NiPtGe2 [Pmn21, #31], +1.8% shear strain between [010] and [001] by GGA-PBEsol => calculated bandgap energy 0.00 eV
SnSi3O8 [C2], +1.5% biaxial strain in the (001) plane by GGA-PBE => calculated bandgap energy 3.66 eV
ordered Mg0.5Hg0.5Te [R3m, #160] by PBE0@PBE => calculated bandgap energy 1.56 eV
ordered Sn1.5Ge1.5N4 [R3, #146] by GGA-PBE => calculated bandgap energy 0.47 eV
Hf2TiO6 [P-3m1], on the lattice of Hf2ZrO6 by GW (G0W0 from PBE) => calculated bandgap energy 3.20 eV
BeSe [P42/mnm, #136] by GGA-PBEsol => calculated bandgap energy 2.72 eV; vs experimental value: BeSe (F-43m): band gap = 4.2 eV
WZ AlAs, on the lattice of GaAs by PBEsol0 => calculated bandgap energy 3.04 eV; vs experimental value: unstrained AlAs (F-43m): band gap = 2.16 eV (approximate)
VLuO3 [Pm-3m, #221] by HSE => calculated bandgap energy 0.00 eV
ordered Hf0.5Zr0.5Se2, two-dimensional structure, +1.6% biaxial strain in its plane by HSE06@PBE => calculated bandgap energy 1.47 eV
Si5GeN8 [Pm], +3% biaxial strain in the (001) plane by HSE06@PBE => calculated bandgap energy 5.04 eV
Ti3NbC2Si2 [Pmm2, #25], -0.5% biaxial strain in the (010) plane by r²SCAN+rVV10 => calculated bandgap energy 0.00 eV
ordered Ga0.625Al0.375N [P3m1, #156], +1% uniaxial strain along [1-100] by HSE06@PBE => calculated bandgap energy 3.72 eV
Sn5CdO6, two-dimensional structure, on the lattice of MgSn5O6 by HSE06@PBE => calculated bandgap energy 2.31 eV
ordered AlP0.5As0.5 [P3m1, #156], -1.6% uniaxial strain along [0001] by GGA-PBEsol => calculated bandgap energy 1.55 eV
MoZnBa2O6 [Fm-3m, #225] by HSE => calculated bandgap energy 3.48 eV
Sb2Te3, two-dimensional structure, +1% biaxial strain in its plane by r²SCAN => calculated bandgap energy 0.85 eV
orthorhombic MgSiN2 [Pna21], +2% biaxial strain in the (010) plane by HSE06@PBE => calculated bandgap energy 5.28 eV; vs experimental value: unstrained MgSiN2 (Pna21): band gap = 5.6 eV (X-ray emission and absorption)
tetragonal SrTiO3 [I4/mcm], -1% uniaxial strain along [001] by GGA-PBEsol => calculated bandgap energy 1.95 eV; vs experimental value: unstrained SrTiO3 (perovskite, I4/mcm): band gap = 3.22 eV (single crystal, 8 K, photoluminescence)
Ni2Pd3VSiGe2 [Pm, #6], +2.4% biaxial strain in the (001) plane by revTPSS => calculated bandgap energy 0.00 eV
ordered Cd0.75Hg0.25S0.25Te0.75 [P3m1, #156] by GGA-PBE => calculated bandgap energy 0.00 eV
zinc-blende GaBi [F-43m] by HSE06+D3(BJ) => calculated bandgap energy 0.00 eV
zinc-blende GaN by HSE => calculated bandgap energy 2.84 eV; vs experimental value: band gap = 3.3 eV (cubic)
ordered Mg0.5Cd0.5Co2O3 [P3m1, #156], +2.25% biaxial strain in the (0001) plane, other dimensions held by GGA-PBE => calculated bandgap energy 0.00 eV
wurtzite BP, +3% uniaxial strain along [11-20] by HSE => calculated bandgap energy 1.35 eV; vs experimental value: unstrained BP (zinc blende, F-43m): band gap = 2.0 eV
CuAu-ordered InGaSb2 [P-4m2], -3% biaxial strain in the (110) plane by GGA-PBE => calculated bandgap energy 0.00 eV; vs experimental value: unstrained Ga0.5In0.5Sb (alloy, F-43m): band gap = 0.43 eV
ordered Hf0.5Zr0.5O2 [Pc, #7], at 7.5 GPa by optB88-vdW => calculated bandgap energy 4.09 eV
IrPt [Pm-3m] by revTPSS => calculated bandgap energy 0.00 eV
ordered Ge0.75Si0.25 [P-6m2, #187] by GW (G0W0 from PBE) (remark: doubtful: the step to a band edge, which was taken from another method's bands, may not hold here) => calculated bandgap energy 0.59 eV
NiCuAl2 [P4mm], on the lattice of PtCuAl2 by revTPSS => calculated bandgap energy 0.00 eV
Mo2WN3 [Cmc21, #36], +0.75% biaxial strain in the (001) plane by GGA-PBEsol => calculated bandgap energy 0.00 eV
sphalerite (ZnS), +1% biaxial strain in the (111) plane by GGA-PBEsol => calculated bandgap energy 1.96 eV; vs experimental value: unstrained ZnS (sphalerite, F-43m): band gap = 3.6 eV (at Γ)
TiBaO3 [Amm2, #38] by GW (G0W0 from PBE) => calculated bandgap energy 3.73 eV; vs experimental value: TiBaO3 (perovskite): band gap = 3.2 eV (approximate, undoped)